Benchmark for Gd(IO3)3 (P21/c)

### Density
| source | value | notes |
|---|---|---|
| lab | 5.7 g/cm³ | single crystal |
| r²SCAN | 5.56 g/cm³ | calculated |
| PBEsol | 6.029 g/cm³ | calculated |

### Volume
| source | value | notes |
|---|---|---|
| lab | 15.49 Å³/atom | diffraction |
| HSE06 | 16 Å³/atom | calculated |
| r²SCAN | 15.34 Å³/atom | calculated |
| CHGNet 0.3.0 (machine-learned potential) | 15.93 Å³/atom | calculated |
| PBEsol | 14.45 Å³/atom | calculated |